crystal & space group & case & method & remark & result & experiment \\
\hline
ScF3 & Pm-3m & - & DFT (LDA) & - & volume 15.7 Å³/atom & volume = 16.15 Å³/atom (300 K, diffraction) \\
Hf2Ti2SSe7 & P3m1 & +1% biaxial strain in the (0001) plane & r2SCAN+D3(BJ) & - & lattice constant a 3.675 Å; lattice constant c 24.15 Å; density 6.098 g/cm³; mean distance to the nearest neighbour 2.596 Å; shortest distance from S to its first shell of neighbours 2.538 Å; longest distance from S to its first shell of neighbours 2.538 Å & - \\
Au2Br4CsRb5 & C2/m & -1.5% (001) biaxial strain & BEEF-vdW & - & calculated band gap 3.31 eV & - \\
ClIO2Tl2 & Pmm2 & +3.6% (001) biaxial strain & rVV10 & - & volume 24.9 Å³/atom & - \\
Ge2MgRu2 & I4/mmm & - & DFT-r2SCAN & without LO-TO splitting & top optical phonon 291 cm-1 & - \\
BaRu2AsP & I4mm & - & DFT-r2SCAN & - & volume 20.7 Å³/atom & - \\
tetragonal O3PbTi & P4mm & - & DFT-r2SCAN & - & volume 13.0 Å³/atom & volume = 12.63 Å³/atom (diffraction) \\
AlZr3 & P6_3/mmc & - & PET-OMAD-S (machine-learned potential) & - & volume 20.4 Å³/atom & AlZr3 (Pm-3m): volume = 21.18 Å³/atom (diffraction) \\
CaIr2PbSi & I4mm & - & PET-OMAD-S (machine-learned potential) & - & lowest optical phonon at the zone centre (negative if imaginary) 87.35 cm⁻¹ & - \\
Ge2HfSi2W & P4mm & with the lattice vectors of NbWGe2Si2 & HSE03+SOC & - & calculated band gap 0.00 eV & - \\
Ga5P4Sb & R3m & P = 6 GPa & PET-MAD-S 1.6 (machine-learned potential) & - & lowest optical phonon at the zone centre (negative if imaginary) 40.26 cm⁻¹ & - \\
Hf3Pd2Ti & P4mm & -1.6% (001) biaxial strain & DFT-PBEsol & without LO-TO splitting & top optical phonon 261 cm-1 & - \\